Simulation summary

Within TASK, 1T-tin disulfide (-1.5% isotropic strain within the (0001) plane) is found to have a calculated smallest direct gap of 2.738 eV. Measurements on unstrained SnS2 (CdI2 type, P-3m1) find a smallest direct gap of 2.88 eV (single crystal, forbidden direct transitions, optical absorption).
SrLu2S2H4 in I4/mmm (+1% uniaxial strain along [100]) was studied in HSE06, where its calculated smallest direct gap equals 2.736 eV, its strain-induced change in total energy equals 0.649 meV per atom and its uniaxial stress σ (positive in tension) equals 1.416 GPa.
Within LC-ωPBE, lithium aluminum selenide in R-3m is found to have a calculated smallest direct gap of 7.693 eV. In experiments on LiAlSe2 (Pna21), the band gap is 3.6 eV (powder, optical band gap).
Within RS-DDH, WMo2STe3Se2 in Cm (+3% biaxial (001) strain at constant perpendicular cell length) is found to have a calculated smallest direct gap of 1.418 eV.
scandium aluminum nitride (ScAl5N6) in P-4m2 (+1.6% isotropic strain within the (110) plane) was studied in HSE06, where its calculated smallest direct gap equals 3.881 eV.
ordered GaTe0.5S0.5 in P-3m1 ([1-100]–[0001] shear strain: +4.5%) was studied in evGW0@r2SCAN, where its calculated smallest direct gap equals 1.827 eV.
rubidium sodium arsenide (RbNa2As) in Fm-3m was studied in HSE06, where its calculated smallest direct gap equals 1.107 eV and its hole effective mass mh* harmonically averaged over directions equals 0.261 m_e.
SbP3O4F4 in P1 was studied in HSE06+D3(BJ), where its calculated smallest direct gap equals 4.840 eV, its hole effective mass mh* harmonically averaged over directions equals 2.223 m_e, its Hill shear modulus equals 8.73 GPa, its E_Hill equals 21.98 GPa and its isotropic Poisson ratio (VRH) equals 0.259.